DFT results

(11$\bar{2}$0) Ga$_{4}$InAs$_{5}$ surface in #160, film thickness 8.3 Å by MACE-MPA-0 (machine-learned potential) => surface energy 0.50 J/m^2
hexagonal Mo$_{5}$Si$_{3}$, molybdenum-site niobium (Nb$_{\mathrm{Mo}}$) (15-fold site), 1 out of 20 by GGA-PBE => unit-cell parameter a 7.320 angstrom, unit cell dimension c 5.077 angstrom, average distance from the impurity site to the 15 nearest atoms 2.960 angstrom, relative change in volume per atom 0.518 %
MoWTe$_{4}$, 2D slab by r²SCAN => DOS near E$_{F}$ (about ±0.4 eV) 0.200 states/eV per atom
MgZnSe2 in P3m1, neutral Zn vacancy, 36-atom cell by WC => cell spin magnetic moment 1.997 Bohr magnetons, highest spin magnetic moment among all atomic sites 0.370 Bohr magnetons
AlGa3Sb4 in P-43m by GGA-PBE (remark: doubtful) => compression modulus 47 GPa
MnP-type PtGe, germanium-site gallium (Ga$_{\mathrm{Ge}}$), 1 out of 16 by SevenNet-l3i5 (machine-learned potential) => substitutional energy -0.37 eV
GeS in #160 by rev-vdW-DF2 => unit-cell parameter a 3.796 angstrom, unit cell dimension c 9.871 angstrom, ρ$_{calc}$ 4.234 g cm⁻³, mean distance to the closest neighbouring atom 2.556 angstrom, average distance d$_{avg}$ from S to the 3 nearest atoms 2.556 angstrom; vs observed: GeS (amorphous): density = 3.31 g/cm³ (freshly precipitated powder)
Pt$_{2}$ThSi$_{2}$ in #71, neutral antisite silicon on the platinum sublattice (Si$_{\mathrm{Pt}}$), biaxial ε$_{∥}$ = -1.2% on (100), 25 atoms/cell by GGA-PBEsol => mean outward relaxation of the nearest neighbours around the defect 0.074 angstrom, displacement d$_{max}$ of the most displaced host atom 0.111 angstrom
GaIn$_{2}$Se$_{2}$S, 2D slab by HSE06@PBE => ionization potential (IP) 6.48 eV
WSSe in R3m, sheet, 2 layers by optB86b-vdW (remark: doubtful) => electron affinity χ 3.48 eV
hexagonal WO$_{3}$ in #191 by GGA-PBE => unit-cell parameter a 7.442 angstrom, unit cell dimension c 3.826 angstrom, ρ$_{calc}$ 6.293 g cm⁻³, mean distance to the closest neighbouring atom 1.914 angstrom, average distance d$_{avg}$ from W to the 6 nearest atoms 1.915 angstrom; vs observed: a = 7.298, c = 3.899 Å (diffraction); WO3 (P21/c): density = 7.29 g/cm³ (298 K)
BiSb$_{3}$Se$_{6}$, neutral vacancy on the selenium sublattice (V$_{\mathrm{Se}}$) (site 1 of 6) in a sheet, 20 atoms per supercell by r²SCAN => electron affinity χ 4.58 eV
InS in P63/mmc, sheet, 1 layer by PBE0@PBE => calculated smallest direct gap 3.446 eV; vs observed: bulk InS (Pnnm): smallest direct gap = 2.45 eV (single crystal, 290 K, electroreflectance)
(110) Ti$_{2}$HfN$_{3}$ surface in #139, film thickness 6.5 Å by GGA-PBE (remark: doubtful: it includes the strain energy of another functional's geometry) => surface energy 1.26 J/m^2
(110) CoMnTi$_{2}$ surface in #123, film thickness 8.4 Å by GGA-PBE => mean distance to the closest neighbouring atom 2.501 angstrom, film thickness measured between the outermost atomic centers 6.399 angstrom, shortest interatomic contact 2.412 angstrom
(100) AgO$_{4}$I surface in #121, film thickness 13.0 Å by HSE06 (remark: doubtful: the step to a band edge, which was taken from another method's bands, may not hold here) => electron affinity χ 6.20 eV
NiPtCoMn, (110)-oriented slab, slab thickness of about 8 Å, surface indexed in the ordered cell by AM05 => workfunction 4.70 eV
TiVO4 in Cmmm, (010) surface, 9.9 Å film by vdW-DF2 => magnetic moment 0.17 μ_B/atom
ZrHfN$_{2}$ in #51 by GGA-PBEsol => unit-cell parameter a 5.414 angstrom, b 3.141 angstrom, unit cell dimension c 5.442 angstrom
(100) Ga$_{2}$Pt$_{2}$Y surface in #139, film thickness 6.2 Å by PET-OMAD-S (machine-learned potential) => surface energy 1.45 J/m^2
(11$\bar{2}$0) CrCsS$_{2}$ surface in #166, film thickness 7.3 Å by HSE06 => magnetic moment 0.75 μ_B/atom
(110) PtRbCsCl$_{6}$ surface in #216, film thickness 3.7 Å by GGA-PBEsol => ionization potential (IP) 6.45 eV
(110) InLi$_{3}$ surface in #225, film thickness 7.0 Å by MACE-MPA-0 (machine-learned potential) => surface energy 0.55 J/m^2
(001) bronze-phase TiO$_{2}$ surface, film thickness 19.0 Å by LAK (remark: doubtful: it includes the strain energy of another functional's geometry) => surface energy 0.65 J/m^2; vs observed: TiO2 (rutile, P42/mnm): mean surface energy = 2.2 J/m² (surface enthalpy)